Within HSE06, a Ti dopant on an Y site in YAlO3 in R32 (25% Ti doping) (remark: doubtful) is found to have a computed largest eigenvalue gap in the neighborhood of the Fermi level of 2.841 eV.
Within HSE06@PBE, neutral antisite Te on the Se sublattice (next to 3 Cd and 1 Zn) in Cd3ZnSe2Te2 in P3m1 (supercell of 32 atoms) is found to have a computed largest eigenvalue gap in the neighborhood of the Fermi level of 0.783 eV and a computed energy gap between occupied and unoccupied states of 0.783 eV.
Sn3GeO8 in Immm was studied in LDA, where its computed largest eigenvalue gap in the neighborhood of the Fermi level equals 0.850 eV and its computed energy gap between occupied and unoccupied states equals 0.850 eV.
Within PBE, Sb substituting for Te in Li5GaN2Te in P4/mmm (1 in 4) is found to have a computed largest eigenvalue gap in the neighborhood of the Fermi level of 0.220 eV and a computed energy gap between occupied and unoccupied states of 0.000 eV.
Within LDA, Ga4TeSeS2 in R3m is found to have a computed largest eigenvalue gap in the neighborhood of the Fermi level of 0.310 eV and a computed energy gap between occupied and unoccupied states of 0.310 eV.
A Bi dopant on a P site in langasite-type Ba3Zn3P2TeO14 (1 in every 4 substituted) was studied in HSE06@PBE (remark: doubtful), where its computed largest eigenvalue gap in the neighborhood of the Fermi level equals 2.994 eV.
Experimentally, Sb2WO6 (P-1) has a band gap of 2.38 eV (nanostructure, UV-vis absorption edge of a suspension). Sb2WO6 in P-1 was studied in HSE06, where its computed largest eigenvalue gap in the neighborhood of the Fermi level equals 1.643 eV and its computed energy gap between occupied and unoccupied states equals 1.643 eV.
Si6C5Ge in R3 was studied in AM05, where its computed largest eigenvalue gap in the neighborhood of the Fermi level equals 1.392 eV and its computed energy gap between occupied and unoccupied states equals 1.392 eV.
A N dopant on an O site in Ag4SO in P-43m (1 in every 4 substituted) was studied in PBE, where its computed largest eigenvalue gap in the neighborhood of the Fermi level equals 0.666 eV and its computed energy gap between occupied and unoccupied states equals 0.000 eV.
MgZnGe2O6 in R3 was studied in r²SCAN0, where its computed largest eigenvalue gap in the neighborhood of the Fermi level equals 6.250 eV and its computed energy gap between occupied and unoccupied states equals 6.250 eV.
Within HSE06, a Mn dopant on a Li site in α-LiSiNO (1 in every 8 substituted) (remark: doubtful) is found to have a computed largest eigenvalue gap in the neighborhood of the Fermi level of 2.820 eV.
Experiment gives undoped MgLiP (F-43m) a band gap of 2.43 eV (optical). A Te dopant on a P site (next to 3 Li and 6 Mg) in MgLiP in P-62m (11.1% Te doping) was studied in PBE (remark: doubtful), where its computed largest eigenvalue gap in the neighborhood of the Fermi level equals 0.291 eV.